Computed values

CuAlGe (F-43m), (110) surface, 6.1 Å film by TM → DOS near E$_{F}$ (about ±0.2 eV) 0.461 states/eV per atom
orthorhombic ScGe (Pnma), (001)-oriented surface, 8.1 Å film by DFT-PBEsol → DOS near E$_{F}$ (about ±0.2 eV) 0.916 states/eV per atom
Fr2HgF2Cl2 (I4/mmm), (100) surface, 5.0 Å film by DFT-HSE06 → surface energy σ 0.13 J/m^2
AgBO2 (C2/c), (001) surface, 11.4 Å film by HSE03 → computed E$_{gap}$ 3.18 eV
Ti$_{6}$NiAs$_{2}$, film, in (10-10) orientation,, about 12 Å thick (on the ordered crystal's own axes), with Nb for the outermost Ti by DFT-HSE06 → computed E$_{gap}$ 0.00 eV
BeP2 (C2/c) by mTASK → computed maximum gap around the Fermi energy 1.597 eV, computed gap between the highest occupied and lowest unoccupied levels 1.597 eV
hexagonal BaCu$_{2}$Al$_{3}$ (P6/mmm), Pd at the Cu position, 1 in 12 by DFT-HSE06 → substitutional energy -1.40 eV
monoclinic W$_{5}$Mo (C2/m) by DFT-r2SCAN → cell length a 10.00 Å, unit-cell parameter b 3.167 Å, c lattice constant 6.336 Å, density 17.70 g/cm³, average nearest-neighbor distance ⟨d$_{NN}$⟩ 2.740 Å, cell angle beta (conventional cell) 108.5 degrees
tetragonal Mg$_{2}$Si (P4/nmm) by DFT-r2SCAN (remark: doubtful) → DOS near E$_{F}$ (about ±0.4 eV) 0.228 states/eV per atom
triclinic In$_{2}$F$_{3}$ (P-1) by DFT-HSE06 → computed maximum gap around the Fermi energy 0.567 eV, computed gap between the highest occupied and lowest unoccupied levels 0.567 eV
monoclinic Ba$_{2}$HfTe$_{4}$ (P2$_{1}$/m), neutral Ba vacancy defect (site 1 of 2), 28-atom cell by DFT (LDA) → computed maximum gap around the Fermi energy 1.526 eV, computed gap between the highest occupied and lowest unoccupied levels 0.000 eV
tetragonal Ni$_{2}$CuAl (I-4m2), (100)-oriented surface, 5.3 Å film by optB88-vdW → WF 4.57 eV
rhombohedral Pt$_{4}$CuAl$_{7}$ (R3m), neutral Cu on the Al site (site 1 of 7), 48-atom cell, from the pure elements by DFT-r2SCAN → E$_{form}$ 1.52 eV
hexagonal NbMoCo$_{4}$ (P-6m2), Ir at the Co position (site 2 of 3), 1 in 24 by DFT-PBEsol (remark: doubtful: the cells may be in different spin or electronic states, so their differences needn't come from the stated change) → DOS near E$_{F}$ (about ±0.4 eV) 1.509 states/eV per atom
BiAlO3 (Pcca), (001) surface, 9.8 Å film by DFT (LDA) → ionization potential (IP) 5.56 eV
monoclinic Ni$_{2}$V$_{2}$O$_{7}$ (C2/c) by MACE-MPA-0 (machine-learned potential) (remark: not the ground state) → atomic volume 13.6 Å³ per atom [measured: Ni2V2O7 (P21/c): volume = 11.33 Å³/atom (diffraction)]
orthorhombic CoPt$_{2}$Ni (Pmm2), (110)-oriented surface, 6.5 Å film by r²SCAN+rVV10 → WF 5.23 eV
Ru2Co3Ni2 (Cm), (010) surface, 8.9 Å film by DFT-r2SCAN → DOS near E$_{F}$ (about ±0.2 eV) 0.964 states/eV per atom, electron spin polarization in an energy window around E$_{F}$ -38.67 %, largest on-site spin moment 2.150 μ_B
InAlTe3 (R3m), sheet, 1 layer by r²SCAN+D3(BJ) → DOS near E$_{F}$ (about ±0.2 eV) 0.242 states/eV per atom
rhombohedral Li$_{2}$CrO$_{4}$ (R-3) by RS-DDH → computed maximum gap around the Fermi energy 6.182 eV, computed gap between the highest occupied and lowest unoccupied levels 6.182 eV
orthorhombic BaCaPd$_{10}$ (Pmmm), neutral Ba interstitial, 24-atom cell, from the pure elements by BLYP (remark: doubtful: it includes the strain energy of another functional's geometry) → E$_{form}$ 3.26 eV
CsKTaBr4I2 (I-4m2) by TM (remark: doubtful: the cell and its end members may not have kept one structure) → ΔE$_{mix}$ vs. I4/mmm Cs$_{2}$TaBr$_{4}$I$_{2}$ and I4/mmm K$_{2}$TaBr$_{4}$I$_{2}$ 4.239 meV/atom
In6NPAs4 (C2), neutral P-on-As antisite (site 2 of 4), 36-atom cell, from the pure elements by BEEF-vdW (remark: doubtful: it includes the strain energy of another functional's geometry) → E$_{form}$ -0.09 eV
tetragonal MgLa$_{2}$Cu$_{2}$ (P4/mbm), (101)-oriented surface, 7.0 Å film by vdW-DF-C09 (remark: doubtful: it includes the strain energy of another functional's geometry) → surface energy σ 1.40 J/m^2
γ-Ni, (311)-oriented surface, 11.5 Å film by EAM (force field) → surface energy σ 1.97 J/m^2 [measured: Ni (Fm-3m): mean surface energy = 2.28 J/m² (solid-vapor surface)]
Ag2AuIn (P3m1), (11-20) surface, 6.0 Å film by WC → computed E$_{gap}$ 0.00 eV
monoclinic TaAu$_{5}$ (C2/m), (100)-oriented surface, 11.9 Å film by DFT-HSE06 (remark: doubtful: it includes the strain energy of another functional's geometry) → surface energy σ 0.90 J/m^2
tetragonal Y$_{3}$ScAl$_{4}$ (P4/mmm) by DFT-r2SCAN → cell length a 3.532 Å, c lattice constant 14.32 Å
monoclinic Hg$_{2}$Zn$_{2}$S$_{3}$Se (Cm) by DFT-r2SCAN → atomic volume 23.4 Å³ per atom
tetragonal Gd$_{2}$AgZn (P4/mmm), (110)-oriented surface, 7.6 Å film by HISS → DOS near E$_{F}$ (about ±0.2 eV) 0.650 states/eV per atom, electron spin polarization in an energy window around E$_{F}$ 13.64 %, largest on-site spin moment 7.472 μ_B
orthorhombic RbLiBr$_{2}$ (Immm), neutral Li interstitial, 40-atom cell, from the pure elements by DFT-HSE06 (remark: doubtful: it includes the strain energy of another functional's geometry) → E$_{form}$ 1.36 eV
hexagonal Ti$_{6}$CuGa$_{2}$ (P-62m) by DFT-PBEsol → atomic volume 15.7 Å³ per atom